First-principles data

HSE06 predicts that In1 Ir1 O4 (001) (P2/c) (10.6 Å film) (remark: doubtful) has a calculated electronic band gap of 0.5 eV.
OFR2 gives ordered W0.4Mo0.6S0.4Se1.6 (Cm) a calculated electronic band gap of 1.0 eV.
HSE06 gives Te6 Ti1 W1 Zr1 (P312) a calculated electronic band gap of 0.0 eV.
HSE06 predicts that a (100) surface slab of Rh1 Ru5 (about 12 Å thick ({10-11} on the underlying hexagonal axes), with Ni for the outermost Ru) has a calculated electronic band gap of 0.0 eV.
HSE06 gives the (100) surface of PdPb2 (I4/mcm) (13.8 Å film) a calculated electronic band gap of 0.0 eV. As measured, bulk PdPb2 (I4/mcm) has a band gap of 0 eV (a metal, no gap).
HSE12 predicts that alpha-cuprous aluminum tetrabromide (101) (P-42c) (5.0 Å film) has a calculated electronic band gap of 5.0 eV. Experimentally, bulk CuAlBr4 (P-42c) has an optical gap of 4.39 eV (powder, diffuse reflectance onset).
vdW-DF-C09 gives a (110) surface slab of Pt5 Ta1 (about 14 Å thick ({311} on the underlying cubic axes)) a calculated electronic band gap of 0.0 eV.
HSE06 predicts that LiCuAg3Zn4 (Imm2) has a calculated electronic band gap of 0.0 eV.